First-principles data

Compound & Symmetry & Case & Theory & Remark & Result & experiment \\
\hline
β-Sn & I41/amd & +1% uniaxial strain along [001] & DFT-r2SCAN & - & lowest optical phonon at the zone centre (negative if imaginary) 49.88 cm⁻¹ & - \\
CdYCsCl$_{6}$ & P312 & - & DFT-r2SCAN & without LO-TO splitting & highest zone-center phonon frequency 260 cm-1 & - \\
Sn$_{5}$Se$_{6}$ & C2/m & - & DFT-r2SCAN & - & formation energy -0.40 eV/atom & - \\
CoIrNb & P6$_{3}$/mmc & +1.2% uniaxial strain along [11-20] & DFT-HSE06 & - & density of states within about 0.2 eV of the Fermi level 0.516 states/eV per atom; energy relative to the unstrained cell 2.253 meV/atom; uniaxial stress, positive in tension 4.301 GPa & - \\
FeCu$_{2}$Cl$_{4}$ & I$\bar{4}$2m & - & DFT-PBEsol & - & transverse speed of sound in a polycrystal 1.647 km/s; elastic Debye temperature 199.4 K & - \\
Ti2PdAg & Fm-3m & on the lattice of Sc2PdAg & DFT-HSE06 & - & computed band gap 0.00 eV & - \\
CdIn2GeO6 & R-3 & - & DFT-r2SCAN & - & bulk modulus 153 GPa & - \\
Pt2PdGe & Fmmm & - & DFT-r2SCAN & - & volume 15.1 Å³/atom & - \\
AuLuO$_{2}$ & R$\bar{3}$m & - & DFT-HSE06 & - & density 10.55 g/cm³; lattice constant a 3.480 Å & - \\
AgCu$_{5}$Pt$_{2}$La$_{4}$ & Fmm2 & - & HISS & - & computed band gap 0.00 eV & - \\
SnSrSc$_{2}$O$_{6}$ & R3 & on the lattice of Sc2CaSnO6 & HSE06+BSE & - & refractive index at 589 nm with excitons 2.078 & - \\
Au$_{2}$GeS$_{3}$ & Cc & - & DFT-HSE06 & - & formation energy -0.12 eV/atom & - \\
magnesium oxide & P3m1 & +2.4% shear strain between [1-100] and [11-20] & DFT-r2SCAN & without LO-TO splitting & highest zone-center phonon frequency 685 cm-1 & unstrained MgO (rocksalt, Fm-3m): highest zone-centre phonon = 396.5 cm⁻¹ (single crystal, 295 K, infrared reflectance) \\
Zn$_{4}$Hg$_{3}$Se$_{7}$ & R3 & - & DFT-HSE06 & - & density 6.550 g/cm³; mean distance to the nearest neighbour 2.511 Å; lattice constant a 11.03 Å; lattice constant c 10.22 Å; mean distance from the Hg site to its 4 nearest neighbours 2.660 Å & - \\
Al$_{4}$Ag$_{3}$CuMg$_{4}$ & P2/m & - & DFT-PBEsol & - & density of states within about 0.4 eV of the Fermi level 0.269 states/eV per atom; shear modulus (Hill average) 44.76 GPa; Young's modulus (Hill average) 113.8 GPa; highest zone-centre vibration of the computed cell 411.4 cm⁻¹; energy of mixing from MgCuAl and MgAgAl in the Imma structure 4.019 meV/atom; Poisson's ratio (Hill average) 0.271 & - \\
ordered Ga$_{0.75}$Al$_{0.25}$P & P$\bar{4}$m2 & - & DFT-HSE06 & - & computed band gap 2.30 eV & - \\
Sb & C2/m & - & r²SCAN+D3(BJ) & - & density 6.602 g/cm³; mean distance to the nearest neighbour 2.908 Å; lattice constant a 7.502 Å; lattice constant b 4.300 Å; lattice constant c 4.545 Å; β of the conventional cell 123.3 ° & Sb (α, R-3m): density = 6.68 g/cm³ \\
pyrite-type RuS2 & Pa-3 & at 6 GPa & DFT-PBEsol & - & shear modulus (Hill average) 139.6 GPa; Young's modulus (Hill average) 347.3 GPa; elastic constant C11 494.0 GPa; elastic constant C12 91.90 GPa; elastic constant C44 109.0 GPa & - \\
Pt$_{2}$Mn$_{3}$ & P4/mmm & +2% uniaxial strain along [100] & AM05 & not the ground state; doubtful & density of states within about 0.2 eV of the Fermi level 0.777 states/eV per atom; spin polarisation near the Fermi level 10.80 %; largest spin moment on one atom 3.674 μB & - \\
Li$_{4}$Cs$_{4}$PoTe$_{3}$ & I4mm & - & DFT-r2SCAN & - & volume 36.2 Å³/atom & - \\
Na4HF3 & Pm-3m & - & DSH & - & computed smallest direct gap 9.967 eV & - \\
Ni$_{4}$V$_{3}$Nb & I4mm & - & DFT-r2SCAN & - & density 7.999 g/cm³; mean distance to the nearest neighbour 2.463 Å; lattice constant a 4.248 Å; lattice constant c 11.06 Å; mean distance from Nb to its 14 nearest neighbours 2.741 Å; mean distance from V to its 14 nearest neighbours 2.723 Å & - \\
AlLaF$_{6}$ & Fm$\bar{3}$m & - & PBEsol+SOC & - & computed band gap 6.51 eV & - \\
HfZn3 & Pm-3m & - & SCAN & - & volume 15.6 Å³/atom & - \\
Ga$_{2}$Li$_{2}$SeS$_{3}$ & C2 & - & DFT-PBEsol & - & static dielectric constant 8.1 & - \\
SrCu4Sb2 & R-3m & - & TM & doubtful: the cell isn't fully relaxed & formation energy -0.28 eV/atom & - \\
Sn$_{7}$STe$_{6}$ & R$\bar{3}$m & - & r²SCAN+SOC & doubtful: it includes the strain energy of another functional's geometry & formation energy -0.26 eV/atom & - \\
Al$_{2}$NiMo & Fm$\bar{3}$m & - & BEEF-vdW & - & density of states within about 0.2 eV of the Fermi level 0.886 states/eV per atom; mean Fermi velocity 3.863 10⁵ m/s; Drude plasma energy (mean over directions) 5.495 eV; resistivity times mean free path, ρλ (mean over directions) 7.207 10⁻¹⁶ Ω m² & - \\
InNi$_{2}$Ti$_{3}$ & P4/mmm & - & SOGGA11 & - & computed band gap 0.00 eV & - \\
YMgLa2 & Fm-3m & - & optB88-vdW & - & formation energy 0.02 eV/atom & - \\
CrTa$_{2}$Ti & P4/mmm & - & revTPSS & - & volume 15.8 Å³/atom & - \\
NbSrO$_{2}$ & R$\bar{3}$m & - & DFT-PBEsol & - & transverse speed of sound in a polycrystal 3.084 km/s; elastic Debye temperature 440.9 K & - \\